{"formula": "Ir4SnSb3", "sg": "Pmmn", "case": "(103) face", "xc": "DFT-r2SCAN", "work function [eV]": 4.73}
{"formula": "Bi3Nb8N6", "sg": "P-3", "xc": "DFT-r2SCAN", "formation energy [eV/atom]": -0.84}
{"formula": "TiAl3-type TaNi3", "case": "(001) face, spin polarization neglected", "xc": "DFT-r2SCAN", "surface energy [J/m2]": 2.79}
{"formula": "Co2Rh", "sg": "C2/m", "xc": "DFT-r2SCAN", "formation energy [eV/atom]": -0.01}
{"formula": "orthorhombic FeSe2", "xc": "r2SCAN+rVV10", "formation energy [eV/atom]": -0.34, "expt.": "formation enthalpy = -108.7 kJ/mol (powder, 298.15 K, assessed thermochemical data)"}
{"formula": "CeTh6HfO16", "sg": "F-43m", "xc": "DFT-r2SCAN", "shear modulus [GPa]": 66, "Young's modulus [GPa]": 174}
{"formula": "La5Co12Al54", "sg": "P6/mmm", "xc": "DFT-r2SCAN", "formation energy [eV/atom]": -0.39}
{"formula": "Cd2Sn7Te10", "sg": "P-3m1", "xc": "DFT-r2SCAN", "formation energy [eV/atom]": -0.29}
{"formula": "NaTbS2", "sg": "R-3m", "xc": "DFT-r2SCAN", "bulk modulus [GPa]": 49}
{"formula": "Mg3Rh2Cu2CdSb4", "sg": "P-4m2", "case": "(114) face", "xc": "r2SCAN+rVV10", "work function [eV]": 4.34}
{"formula": "KMg2BiSe", "sg": "Pnma", "xc": "HSE06+D3", "net magnetic moment [μB/atom]": 0.00}
{"formula": "Ir4Si", "sg": "Cmmm", "xc": "DFT-r2SCAN", "volume [Å³/atom]": 14.6}
{"formula": "Sr12Fe7WO28", "sg": "P4mm", "case": "neutral oxygen vacancy", "xc": "r2SCAN+U", "change of the net moment by a vacancy [μB]": 2}
{"formula": "GdAg7CdSn3Te4Se8", "sg": "P1", "xc": "r2SCAN+rVV10", "remark": "the magnetic order is undecided", "largest atomic moment [μB]": 6.97, "magnetisation [T]": 0.12, "lead of parallel spins over the best other order [meV per magnetic atom]": 0.0}
{"formula": "CaNi35Zn44", "sg": "P-1", "xc": "DFT-r2SCAN", "bulk modulus [GPa]": 151}
{"formula": "NaRh3O6", "sg": "C2/m", "xc": "DFT-r2SCAN", "remark": "the magnetic order is undecided", "largest atomic moment [μB]": 0.30, "magnetisation [T]": 0.07, "size of the spin polarisation at Fermi level [%]": 28}
{"formula": "TaIr8", "sg": "I4/mmm", "xc": "DFT-r2SCAN", "formation energy [eV/atom]": -0.28}
{"formula": "Sm2DyAu3Sb4", "sg": "I-42d", "xc": "DFT-r2SCAN", "density [g/cm³]": 10.36, "energy above competing phases [meV/atom]": 2}
{"formula": "Rh2ZnTe", "sg": "Fm-3m", "case": "(331) face", "xc": "r2SCAN+rVV10", "surface energy [J/m2]": 0.73}
{"formula": "Mg13Cd7Zn14SiSe35", "sg": "P1", "xc": "HSEsol", "net magnetic moment [μB/atom]": 0.00}
{"formula": "Hg2GeSiP4", "sg": "I-42m", "xc": "r2SCAN+rVV10", "bulk modulus [GPa]": 81}
{"formula": "Ti9Au2Si2C6", "sg": "R-3m", "case": "(0001) face, slab: large", "xc": "RPBE", "adsorption energy of O by RPBE [eV]": 2.51}
{"formula": "CsC7Bi3", "sg": "Pc", "xc": "DFT-r2SCAN", "volume [Å³/atom]": 22.2}
{"formula": "Cu4Hf3S8", "sg": "P4332", "xc": "r2SCAN+rVV10", "net magnetic moment [μB/atom]": 0.00}